In2B3N3P2 (Cm) by PET-OMat-S (machine-learned potential) => volume per atom 12 A^3/atom
Pd3Pt3GeSi2 (P-62m) by r2SCAN => volume per atom 15 A^3/atom
CdTlMg2 (F-43m) by PBEsol+D3(BJ)-ATM => volume per atom 22 A^3/atom
LiVS2 (C2/m) by PBEsol => volume per atom 14 A^3/atom [experimental value: LiVS2 (P-3m1): volume 15.19 Å³/atom (diffraction)]